Simulation summary

PET-OMAD-S (machine-learned potential) gives Ta2NbMoC4 (Cm) a G_VRH of 156.9 GPa and an aggregate Young's modulus Y (VRH) of 401.1 GPa.

r2SCAN gives Th2SbPTe2 (P-4m2) a volume per atom of 28.4 Å3/atom.

Experiment gives CsTe2O6 (R-3m) a = 7.279, c = 18.3 Å (298 K, neutron powder diffraction). PBE gives CsTe2O6 (R-3m) a cell length a of 7.430 Å, a unit-cell parameter c of 18.52 Å, a theoretical density of 5.447 g/cm3 and a nearest-neighbor distance averaged over all atoms of 2.111 Å.

PBEsol gives ordered PbZr0.5Ti0.5O3 (P4mm) a volume per atom of 13.4 Å3/atom.

PBEsol predicts that Mg3SeTe2 (I-4m2) has a theoretical density of 3.657 g/cm3, a nearest-neighbor distance averaged over all atoms of 2.690 Å, a cell length a of 4.453 Å and an average Mg-site bond length (4 nearest neighbors) of 2.717 Å.

Experimentally, TiCo2 (Fd-3m) has a volume of 12.55 Å³/atom (diffraction). EAM (force field) predicts that cubic Laves phase TiCo2 has a volume per atom of 13.1 Å3/atom.

AM05 predicts that SnGe (F-43m) has a G_VRH of 30.66 GPa, an aggregate Young's modulus Y (VRH) of 76.55 GPa, an elastic constant C11 of 80.57 GPa, an elastic constant C12 of 35.81 GPa and an elastic constant C44 of 37.85 GPa.

PET-OMat-S (machine-learned potential) predicts that Zr3NiSi4 (Pm) (remark: without LO-TO splitting) has a highest optical phonon frequency at Γ of 405 1/cm.

PBEsol predicts that ScInAlN3 (Cm) has a conduction-band effective mass of 0.30 mₑ.

HSE03 predicts that KTi2TaO6 (P4mm) (15 GPa) (remark: not the ground state) has a maximum site-projected spin moment of 1.248 μ_B.

PET-OMat-S (machine-learned potential) predicts that ordered Ga0.75Al0.25As (P-4m2) (-1% (001) biaxial strain) has a lowest ω_opt(Γ) (< 0 if imaginary) of 63.99 1/cm.

LAK gives IrMoO5 (Amm2) (remark: doubtful: it includes the strain energy of another functional's geometry) a ΔEf of -1.49 eV per atom.

Stillinger-Weber (force field) gives Cd3ZnTe4 (P3m1) a bulk modulus B of 46 GPa.

PET-MAD-S 1.6 (machine-learned potential) predicts that α-PbO2-type TiO2 (-1% (100) biaxial strain) has an E(ε) − E(0) of 1.952 meV per atom and a mean biaxial stress (tension positive) of -3.030 GPa.

rev-vdW-DF2 predicts that AgBiNCl (R3m) (0.5 GPa) has a volume per atom of 19.4 Å3/atom.

PET-OMat-S (machine-learned potential) gives Ca3AsSb (Pm-3m) (uniaxially strained by +2.4% along [110], zero transverse strain) an E(ε) − E(0) of 3.761 meV per atom and a longitudinal stress in uniaxial tension (+) or compression (−) of 1.523 GPa.

PBE predicts that vacancy-ordered double perovskite Cs2SnCl6 (Fm-3m) has a G_VRH of 4.23 GPa, an aggregate Young's modulus Y (VRH) of 10.82 GPa, an elastic constant C11 of 12.77 GPa, an elastic constant C12 of 5.94 GPa and an elastic constant C44 of 4.87 GPa.

PBE+U gives K2NiSe2O6 (R-3m) a volume per atom of 15.3 Å3/atom.

PET-MAD-S 1.6+D3(BJ) (machine-learned potential) gives HfGeSi4N8 (F-43m) (remark: without LO-TO splitting) a highest optical phonon frequency at Γ of 1059 1/cm.

PBEsol+D3 gives ordered Mg0.5Cd0.5Cl2 (P2/m) (remark: doubtful) a directional harmonic mean hole mass ⟨1/mh*⟩⁻¹ of 1.481 mₑ.

r2SCAN gives BaPbHf2O6 (Pmm2) a cell length a of 4.149 Å, a b-axis lattice constant of 8.289 Å, a unit-cell parameter c of 4.161 Å, a theoretical density of 9.255 g/cm3 and a nearest-neighbor distance averaged over all atoms of 2.185 Å.

PBE+D3(BJ) gives ordered TlTe0.125S0.375Se0.5 (P3m1) a ΔEf of -0.12 eV per atom.

r2SCAN predicts that HgMgSeTe (Pmm2) has a volume per atom of 31.1 Å3/atom.

PBE predicts that WAlN2 (P3m1) (+3% biaxial strain in the (0001) plane, other dimensions held) has a theoretical band gap Eg of 0.00 eV.